formula  space group  system  theory  theoretical band gap [eV]  experiment
antimony trisulfide  R-3m  isolated sheet, 1-layer  hybrid DFT (HSE06)  1.17  bulk Sb2S3 (Pnma): band gap = 1.62 eV
IrCo  R-3m  (11-20) slab, 7.8 Å thick film  DFT (PBE)  0.00  -
PdSeS  Pca21  -  DFT (r2SCAN)  0.00  PdSeS (alloy, Pbca): band gap = 0.65 eV
Pt2Al3  P-3m1  (10-10) slab, 7.3 Å thick film  r²SCAN+D3(BJ)-ATM  0.00  -
beta-zirconium  Im-3m  -  DFT (PBE)  0.00  band gap = 0 eV (β (bcc), metallic, no gap)
ordered Ge0.5Si0.5O2  Pmn21  (100) slab, 8.3 Å thick film  HSE06@PBE  2.99  -
Pb3Sn2Se2Te3  Imm2  (010) slab, 6.3 Å thick film  DFT (LDA)  0.72  -
PdTa2Se5  Cmcm  isolated sheet, 2L  optB86b-vdW  0.00  -
ordered BeTe0.5Se0.5  P-4m2  -  PBE0@PBE  3.20  -
alpha-quartz germanium dioxide  P3221  (0001) slab, 15.2 Å thick film  DFT (r2SCAN)  4.28  bulk GeO2 (hexagonal, quartz type, P3121): band gap = 6.6 eV
1T-HfSe2  P-3m1  -  HSE06@PBE  1.02  band gap = 1.1 eV
Ga2AlP3  P3m1  (11-20) surface, 3.9 Å film  HSE06@PBE  2.70  -